Calculated properties

Calculations on tetragonal GaAl$_{2}$PAs$_{2}$ (I$\bar{4}$m2) ((001) in-plane biaxial strain of +3.6%, no out-of-plane cell relaxation) with PBEsol+D3 yield a computed smallest valence-to-conduction band gap at the same k-point of 0.975 eV. With r²SCAN+SOC, we obtain for tetragonal ZrPd (P4/nmm) an E$_{form}$ of -0.62 eV atom⁻¹. Experiment gives ZrPd (Cm) a formation enthalpy of -122.6 kJ/mol (high-temperature mixing calorimetry at 1400 K). Calculations on ScGaAl2N4 (Pmm2) with r²SCAN (remark: without LO-TO splitting) yield a highest Γ-point phonon frequency of 718 1/cm. Calculations on monoclinic Pd$_{2}$AuIn$_{4}$ (C2/m) ([010]–[001] shear strain: +1.5%) with MACE-MPA-0 (machine-learned potential) yield a minimum optical phonon frequency ω$_{min}$ at the Γ point (imaginary modes negative) of 51.33 1/cm. With HSE06, we obtain for tetragonal Ta$_{3}$Nb$_{4}$ (I4/mmm) ((001) biaxial strain, ε = -2.4%) (remark: without LO-TO splitting) a highest Γ-point phonon frequency of 206 1/cm. Calculations on orthorhombic AgGaSTe (I2$_{1}$2$_{1}$2$_{1}$) with r²SCAN+SOC yield an average volume per atom of 25.7 Å³ per atom. Calculations on cubic VW (Pm$\bar{3}$m) with HISS yield an average volume per atom of 14.2 Å³ per atom. Calculations on monoclinic HfGe$_{3}$O$_{8}$ (Pm) with PBEsol (remark: without LO-TO splitting) yield a highest Γ-point phonon frequency of 902 1/cm. Calculations on cubic ScAgZnAl (F$\bar{4}$3m) with r²SCAN yield an average volume per atom of 16.9 Å³ per atom. With r²SCAN, we obtain for rhombohedral Pd$_{5}$In (R32) an average volume per atom of 15.6 Å³ per atom. Calculations on tetragonal Sr$_{2}$Mn$_{3}$As$_{2}$O$_{2}$ (I$\bar{4}$m2) with vdW-DF yield a magnetization M of 0.50 μB per atom. With PET-OMat-S (machine-learned potential), we obtain for Co2Ni4Pt3 (C2/m) an E$_{form}$ of -0.01 eV atom⁻¹.